Calculated properties

According to CHGNet 0.3.0 (machine-learned potential), half-Heusler yttrium platinum bismuthide has a cell volume per atom of 25.8 Å³ per atom.
According to DFT (PBE), titanium aluminide (TiAl) (R-3m) has a cell volume per atom of 16.8 Å³ per atom.
According to r2SCAN meta-GGA, beta-tin(IV) nitride (P63/m) (-1% biaxial strain in the (0001) plane) has a cell volume per atom of 16.5 Å³ per atom.
At the WC level, BVO (BiVO4) (P-4m2) (at 20 GPa) shows a cell volume per atom of 10.1 Å³ per atom. In the lab, BiVO4 (Pbcn) at ambient pressure shows a volume of 13.46 Å³/atom (diffraction).
At the GFN1-xTB (tight binding) level, germanium (Ge) (Fm-3m) (at 1.5 GPa) shows a cell volume per atom of 18.2 Å³ per atom. Experimentally, Ge (Fd-3m) at ambient pressure has a volume of 22.63 Å³/atom (298 K, diffraction).
At the PET-MAD-S 1.6+D3(BJ) (machine-learned potential) level, antimony(III) telluride (Sb2Te3) (Pnma) shows a cell volume per atom of 33.5 Å³ per atom. Measurements on Sb2Te3 (R-3m) find a volume of 31.97 Å³/atom (302 K, diffraction).
At the r2SCAN meta-GGA level, bcc indium (started as I4/mmm) shows a cell volume per atom of 26.3 Å³ per atom. Experiment gives In (I4/mmm) a volume of 25.49 Å³/atom (diffraction).
At the r2SCAN+rVV10 level, CrZrCN (R3m) (-0.5% biaxial strain in the (0001) plane) (remark: not the ground state; doubtful) shows a cell volume per atom of 10.8 Å³ per atom.
At the DFT (PBE) level, TiMoSi4 (F222) (+4.5% uniaxial strain along [001]) shows a cell volume per atom of 14.1 Å³ per atom.
According to GFN1-xTB (tight binding), ordered Ga0.4Al0.6P (I-4m2) (at 1.5 GPa) has a cell volume per atom of 21.4 Å³ per atom.
At the DFT (PBEsol) level, Co3 Ge2 Si1 Zr3 (P-6) shows a cell volume per atom of 14.8 Å³ per atom.
According to optB88-vdW, Al1 C1 Cr1 Nb1 (P-6m2) has a cell volume per atom of 13.1 Å³ per atom.
According to r2SCAN+D3(BJ), InS (R3m) has a cell volume per atom of 26.4 Å³ per atom. In the lab, InS (Pnnm) shows a volume of 23.29 Å³/atom (diffraction).
According to PBE+D3(BJ), InTe (P63/mmc) has a cell volume per atom of 35.3 Å³ per atom. In experiments on InTe (Fm-3m), the volume is 29.22 Å³/atom (diffraction).
At the DFT (PBEsol) level, ordered PbZr0.5Ti0.5O3 (P4mm) (-1.2% biaxial strain in the (110) plane) shows a cell volume per atom of 13.3 Å³ per atom.
At the MACE-MPA-0+D3(BJ) (machine-learned potential) level, ordered Cd0.25Zn0.75O (R3m) (+0.75% biaxial strain in the (0001) plane) shows a cell volume per atom of 13.3 Å³ per atom.
According to PBE+U, Mg4FeAlO7 (P63/mmc) has a cell volume per atom of 11.3 Å³ per atom.
According to PET-OMat-S (machine-learned potential), Ag1 Cs5 Te3 (P-62m) has a cell volume per atom of 57.2 Å³ per atom.
According to DFT (PBEsol), Al1 Cu1 Ru1 (I4mm) has a cell volume per atom of 12.8 Å³ per atom.
At the DFT (PBEsol) level, Hf1 O2 Pb1 S1 (Pmm2) shows a cell volume per atom of 17.0 Å³ per atom.
According to PET-MAD-S 1.6 (machine-learned potential), Mg4GeSiO8 (P3m1) (-1.6% uniaxial strain along [0001]) has a cell volume per atom of 10.6 Å³ per atom.
According to MACE-MPA-0 (machine-learned potential), Ga2NP (P3m1) (-1% biaxial strain in the (0001) plane) has a cell volume per atom of 15.9 Å³ per atom.
According to DFT-LDA, Ba2HfPbO6 (P4/mmm) has a cell volume per atom of 14.5 Å³ per atom.
According to rigid-ion Morse (force field), ordered Mg0.5Zn0.5O (Cmmm) (+1.6% biaxial strain in the (001) plane) has a cell volume per atom of 12.6 Å³ per atom.